Simulation summary

DFT (r2SCAN) gives tetragonal Pd9ZnBi2 in P4/mmm a bulk modulus of 151 GPa.
DFT (r2SCAN) predicts that GdZn12 in I4/mmm has a net magnetic moment of 0.0 μB/atom.
r²SCAN+rVV10 gives monoclinic Tl3AsCl6 in P2_1/c an energy above hull of 34 meV/atom, a cohesive energy of 2.86 eV/atom, a density of 5.18 g/cm³ and a formation energy with spin-orbit coupling of -1.008 eV/atom.
DFT (r2SCAN) predicts that trigonal ScZr3Sn2C2 in P3m1 has a theoretical band gap with spin-orbit coupling of 0.00 eV.
r²SCAN+rVV10 predicts that tetragonal Rb2YbMgAs2 in P-4m2 has a formation energy of -0.9 eV/atom.
DFT (r2SCAN) predicts that orthorhombic Bi2CdGeO6 in Pbcn has an electrons per atom (filled shells, Ge 4s) of 0.5, a band centre from the valence band top (filled shells, Ge 4s) of -7.04 eV, an electrons per atom (filled shells, Ge 4p) of 1.0, a band centre from the valence band top (filled shells, Ge 4p) of -4.06 eV, an electrons per atom (filled shells, O 2p) of 5.1 and a band centre from the valence band top (filled shells, O 2p) of -2.50 eV.
DFT (r2SCAN) predicts that triclinic NaPbP3O9 in P-1 has a distance to the next valence band of 0.13 eV.
DFT (r2SCAN) predicts that orthorhombic CsMoO2F3 in Imma has a mean Bader basin volume (Cs) of 36.1 Å³, a mean Bader basin volume (Mo) of 9.0 Å³, a mean Bader basin volume (O) of 19.0 Å³ and a mean Bader basin volume (F) of 15.1 Å³.
DFT (r2SCAN) predicts that hexagonal Sr3La in P6_3/mmc has a volume of 51 Å³/atom.
DFT (r2SCAN) predicts that quadruple perovskite NaCu3V4O12 has a field gradient's asymmetry (V) of 0.00, a quadrupole coupling size (V) of 1.68 MHz, a highest NQR line (V) of 0.359 MHz, a field gradient Vzz (O) of -3.57 ×10²¹ V/m², a field gradient's asymmetry (O) of 0.28 and a quadrupole coupling size (O) of 2.21 MHz.
DFT (r2SCAN) gives BaTa2N4 in Cc a volume of 19 Å³/atom.
r²SCAN+rVV10 predicts that monoclinic Tl4OBr2 in P2_1/m has an electrons per atom (filled shells, Tl 6s) of 1.7, a band centre from the valence band top (filled shells, Tl 6s) of -3.66 eV, an electrons per atom (filled shells, Tl 6p) of 0.8, a band centre from the valence band top (filled shells, Tl 6p) of -2.45 eV, an electrons per atom (filled shells, O 2p) of 4.9 and a band centre from the valence band top (filled shells, O 2p) of -1.77 eV.
In experiments on C6H2N14O4 (P21/c), the volume is 11.48 Å³/atom (173 K, diffraction). r²SCAN+rVV10 predicts that monoclinic C6H2N14O4 in P2_1/c has a volume of 11 Å³/atom.
DFT (r2SCAN) predicts that Ti5NbSb2 in P-4m2 has an absorption of a small sphere in water (400 to 700 nm) of 16 μm²/μm³ and an absorption of a small sphere in water (700 to 1350 nm) of 4.5 μm²/μm³.
DFT (r2SCAN) gives orthorhombic LaCu5Ag in Pnma a states at the Fermi level per eV per atom of its element (La 5d) of 0.91, a states at the Fermi level per eV per atom of its element (La 4f) of 0.12, a states at the Fermi level per eV per atom of its element (Cu 3d) of 0.11 and a states at the Fermi level per eV per atom of its element (Ag 4d) of 0.037.
r²SCAN+U gives 12R-Rb2LiFeF6 a log moment slope with log volume of 0.00 and a hydrostatic bulk modulus of 45.7 GPa.
DFT (r2SCAN) predicts that rhombohedral Sc4PdInGa2 in R-3m has an interband ε2 (3 eV) of 14 and an interband ε2 (5 eV) of 11.
r²SCAN+rVV10 gives orthorhombic Sr2GaSnTe5 in Cmc2_1 a mean Bader basin volume (Sr) of 20.6 Å³, a mean Bader basin volume (Ga) of 17.7 Å³, a mean Bader basin volume (Sn) of 23.7 Å³ and a mean Bader basin volume (Te) of 42.4 Å³.
DFT (r2SCAN) gives tetragonal La2PdGa7 in P-4m2 a resistivity times mean free path along worst axis of 40.4 ×10⁻¹⁶ Ω m².
DFT (r2SCAN) predicts that KLuO2 in R-3m has an electrons per atom (filled shells, K 3p) of 6.0, a band centre from the valence band top (filled shells, K 3p) of -12.65 eV, an electrons per atom (filled shells, Lu 5d) of 1.2, a band centre from the valence band top (filled shells, Lu 5d) of -2.22 eV, an electrons per atom (filled shells, Lu 4f) of 14 and a band centre from the valence band top (filled shells, Lu 4f) of -1.72 eV.
DFT (r2SCAN) gives tetragonal Sr2ZnAl7 in P-4m2 a shear modulus of 36.5 GPa, a Young's modulus of 90.5 GPa, a Poisson ratio of 0.24, a density of 3.27 g/cm³, a hydrostatic bulk modulus of 57.7 GPa and a universal anisotropy index of 0.11.
r²SCAN+U gives triclinic AgNi2TeO6 in P1 an electrons per atom (filled shells, Ag 4d) of 9.5, a band centre from the valence band top (filled shells, Ag 4d) of -2.93 eV, an electrons per atom (filled shells, Ni 3d) of 8.2, a band centre from the valence band top (filled shells, Ni 3d) of -3.11 eV, an electrons per atom (filled shells, Te 5s) of 0.7 and a band centre from the valence band top (filled shells, Te 5s) of -10.37 eV.
DFT (r2SCAN) predicts that monoclinic HfPdAu6 in C2/m has an absorption of a small sphere in water (400 to 700 nm) of 15 μm²/μm³ and an absorption of a small sphere in water (700 to 1350 nm) of 6.0 μm²/μm³.
DFT (r2SCAN) predicts that orthorhombic EuTmCuS3 in Cmcm has an electrons per atom (filled shells, Eu 5d) of 1.4, an electrons per atom (filled shells, Eu 4f) of 6.9, a band centre from the valence band top (filled shells, Eu 4f) of -0.09 eV, an electrons per atom (filled shells, Tm 5d) of 2.0, an electrons per atom (filled shells, Cu 3d) of 9.7 and a band centre from the valence band top (filled shells, Cu 3d) of -3.33 eV.